First-principles data

## aluminium oxyfluoride (P$\bar{6}$m2, No. 187), temperature: 300
DFT-r2SCAN results
lattice thermal conductivity along c at 300 K by the Boltzmann equation in r2SCAN: 74.79 W/(m K)

## BaW$_{6}$O$_{12}$ (R$\bar{3}$, No. 148), temperature: 300
DFT-r2SCAN results
lattice thermal conductivity along c at 300 K by the Boltzmann equation in r2SCAN: 5.02 W/(m K)

## TlCuHfS$_{3}$ (P2$_{1}$/m, No. 11), temperature: 300
DFT-r2SCAN results
lattice thermal conductivity along c at 300 K by the Boltzmann equation in r2SCAN: 1.01 W/(m K)

## KTaO3 (Pm-3m), temperature: 300, grain: 20
DFT-r2SCAN results
lattice thermal conductivity along c at 300 K by the Boltzmann equation in r2SCAN: 9.92 W/(m K)
lab value: thermal conductivity 13.1 W/(m K) (300 K)

## Tl$_{2}$CaSe$_{2}$ (R$\bar{3}$m, No. 166), temperature: 300
r2SCAN+rVV10 results
lattice thermal conductivity along c at 300 K by the Boltzmann equation in r2SCAN: 0.94 W/(m K)

## InGeSe (R-3m)
r2SCAN+rVV10 results
lattice thermal conductivity along c at 300 K by the Boltzmann equation in r2SCAN: 1.93 W/(m K)
free path beyond which half of the heat is carried at 300 K by the Boltzmann equation in r2SCAN: 94.8 nm
share of the heat-carrying phonons' scattering that is by four-phonon collisions at 300 K by the Boltzmann equation in r2SCAN: 12.9 %

## In2Ga3O6N (P63mc), temperature: 300
DFT-r2SCAN results
lattice thermal conductivity along c at 300 K by the Boltzmann equation in r2SCAN: 15.39 W/(m K)

## ordered Hg$_{0.25}$Zn$_{0.75}$Sb$_{2}$ (P2$_{1}$, No. 4), temperature: 300
r2SCAN+rVV10 results
lattice thermal conductivity along c at 300 K by the Boltzmann equation in r2SCAN: 2.29 W/(m K)

## CsIO3 (I4cm), temperature: 300
DFT-r2SCAN results
lattice thermal conductivity along c at 300 K by the Boltzmann equation in r2SCAN: 0.83 W/(m K)

## Lu$_{2}$ScGa$_{3}$O$_{9}$ (P6$_{3}$cm, No. 185), temperature: 300
DFT-r2SCAN results
lattice thermal conductivity along c at 300 K by the Boltzmann equation in r2SCAN: 14.22 W/(m K)

## magnesium antimonide (C2/m, No. 12), temperature: 300
DFT-r2SCAN results
lattice thermal conductivity along c at 300 K by the Boltzmann equation in r2SCAN: 0.68 W/(m K)
lab value: Mg3Sb2 (P-3m1): thermal conductivity 1.4 W/(m K) (300 K)

## YIn$_{2}$Ga$_{3}$O$_{9}$ (P6$_{3}$cm, No. 185), temperature: 300
DFT-r2SCAN results
lattice thermal conductivity along c at 300 K by the Boltzmann equation in r2SCAN: 14.72 W/(m K)

## ScRhO$_{3}$ (R3c, No. 161), temperature: 300, grain: 2
DFT-r2SCAN results
lattice thermal conductivity along c at 300 K by the Boltzmann equation in r2SCAN: 29.59 W/(m K)

## Li$_{3}$LaBi$_{2}$Te$_{2}$O$_{12}$ (I4$_{1}$/acd, No. 142), temperature: 300
DFT-r2SCAN results
lattice thermal conductivity along c at 300 K by the Boltzmann equation in r2SCAN: 1.02 W/(m K)

## Li$_{3}$Ag$_{5}$Si$_{4}$P$_{8}$ (P2, No. 3), temperature: 300
DFT-r2SCAN results
lattice thermal conductivity along c at 300 K by the Boltzmann equation in r2SCAN: 0.94 W/(m K)

## lanthanum borate (Pnma, No. 62), temperature: 300
DFT-r2SCAN results
lattice thermal conductivity along c at 300 K by the Boltzmann equation in r2SCAN: 4.34 W/(m K)

## ordered Cd$_{0.5}$Zn$_{0.5}$Sb$_{1.5}$As$_{0.5}$ (P4$_{1}$, No. 76), temperature: 300
DFT-r2SCAN results
lattice thermal conductivity along c at 300 K by the Boltzmann equation in r2SCAN: 3.24 W/(m K)

## K2CdZnP2 (Pmm2), temperature: 300
r2SCAN+rVV10 results
lattice thermal conductivity along c at 300 K by the Boltzmann equation in r2SCAN: 2.53 W/(m K)

## InGaTeO$_{6}$ (P312, No. 149), temperature: 300
DFT-r2SCAN results
lattice thermal conductivity along c at 300 K by the Boltzmann equation in r2SCAN: 13.81 W/(m K)

## GaGe$_{6}$As (I$\bar{4}$2m, No. 121), temperature: 300
DFT-r2SCAN results
lattice thermal conductivity along c at 300 K by the Boltzmann equation in r2SCAN: 33.31 W/(m K)
rise in the lattice thermal conductivity in r2SCAN at 300 K with one isotope of each element: 7.9 %

## Cs$_{2}$KSc(BO$_{3}$)$_{2}$ (P2$_{1}$, No. 4), temperature: 300
DFT-r2SCAN results
lattice thermal conductivity along c at 300 K by the Boltzmann equation in r2SCAN: 0.64 W/(m K)

## AlSCl (P2$_{1}$3, No. 198), temperature: 300
DFT-r2SCAN results
lattice thermal conductivity along c at 300 K by the Boltzmann equation in r2SCAN: 0.54 W/(m K)

## calcite-type aluminum orthoborate, temperature: 300
DFT-r2SCAN results
lattice thermal conductivity along c at 300 K by the Boltzmann equation in r2SCAN: 42.55 W/(m K)

## chalcopyrite BeSiAs2 (I-42d), temperature: 300
DFT-r2SCAN results
lattice thermal conductivity along c at 300 K by the Boltzmann equation in r2SCAN: 124.53 W/(m K)

## SiC$_{7}$ (P$\bar{4}$3m, No. 215), temperature: 300, grain: 20
DFT-r2SCAN results
lattice thermal conductivity along c at 300 K by the Boltzmann equation in r2SCAN: 269.71 W/(m K)

## Hf2CoCuSn2 (I-42d), temperature: 300
DFT-r2SCAN results
lattice thermal conductivity along c at 300 K by the Boltzmann equation in r2SCAN: 12.09 W/(m K)

## InSnTaO6 (P312), temperature: 300
DFT-r2SCAN results
lattice thermal conductivity along c at 300 K by the Boltzmann equation in r2SCAN: 18.05 W/(m K)

## Mg$_{2}$AlO$_{2}$(BO$_{3}$) (Pbam, No. 55), temperature: 300
DFT-r2SCAN results
lattice thermal conductivity along c at 300 K by the Boltzmann equation in r2SCAN: 29.05 W/(m K)

## Be$_{6}$SiO$_{8}$ (I$\bar{4}$2m, No. 121), temperature: 300
DFT-r2SCAN results
lattice thermal conductivity along c at 300 K by the Boltzmann equation in r2SCAN: 95.69 W/(m K)

## Cs$_{2}$Si$_{2}$O$_{3}$Se$_{2}$ (P$\bar{4}$3m, No. 215), temperature: 300
DFT-r2SCAN results
lattice thermal conductivity along c at 300 K by the Boltzmann equation in r2SCAN: 0.42 W/(m K)

## LiTlTe$_{2}$ (I$\bar{4}$2d, No. 122), temperature: 300
DFT-r2SCAN results
lattice thermal conductivity along c at 300 K by the Boltzmann equation in r2SCAN: 2.36 W/(m K)

## gallium antimonate (I4$_{1}$md, No. 109), temperature: 300
DFT-r2SCAN results
lattice thermal conductivity along c at 300 K by the Boltzmann equation in r2SCAN: 27.82 W/(m K)